First-principles data

SiSn (Iba2) by PBEsol (remark: doubtful: two programs disagree under PBEsol; metallic, and in good metals electrons carry most of the heat; the lattice part leaves out scattering by electrons, so may be too high) => κl,avg (300 K) 2.119 W/m-K
ordered MoS0.25Te1.75 (No. 156), -1% uniaxial strain parallel to [0001] by rVV10 (remark: without LO-TO splitting) => highest optical phonon frequency at Γ 345 cm⁻¹
Li2Pb2Se3 (No. 12) by PET-OMAD-S (machine-learned potential) => volume 24.5 A^3/atom
FrRb2Ag3As2 (R-3m) by r2SCAN (remark: doubtful) => directionally averaged hole effective mass (harmonic mean) 0.811 m₀
LaRuNAs (No. 129) by r2SCAN => ΔEf -0.98 eV atom⁻¹
MnP-type NiSi (Pnma), -1% uniaxial strain along [001] by BEEF-vdW => electronic density of states near the Fermi level (within about 0.2 eV) 0.285 states/eV per atom, E_strain 0.380 meV per atom, applied uniaxial stress (σ > 0 for tension) -1.081 GPa
In3GaBNP4 (No. 8) by PET-OMAD-S (machine-learned potential) => compression modulus 86 GPa
YRh (No. 11) by MACE-MPA-0 (machine-learned potential) => volume 21.7 A^3/atom [lab value: YRh (Pm-3m): volume = 19.77 Å³/atom (diffraction)]